DFT results

We ran PBEsol on Ru4CoIr7 in C2 (-2.4% [010] uniaxial strain) and found that its DOS near EF (about ±0.4 eV) is 0.963 states/eV per atom, its strain energy per atom is 15.99 meV/atom and its σ_uniaxial (tensile > 0) is -16.38 GPa.
When hcp Cd in P63/mmc (pressurized to 1.5 GPa) is calculated with r²SCAN (remark: doubtful: the k-mesh, or the interpolation on it, may be too coarse), the mean atomic volume is 21.0 Å3/atom. Experimentally, Cd (P63/mmc) at ambient pressure has a volume of 21.59 Å³/atom (diffraction).
We ran MACE-MPA-0 (machine-learned potential) on TaAsS in P4/nmm and found that its mean atomic volume is 16.5 Å3/atom.
When Nb4Mo2Si3Ge in Immm is calculated with r2SCAN+D3(BJ), the heat of formation is -0.57 eV/atom.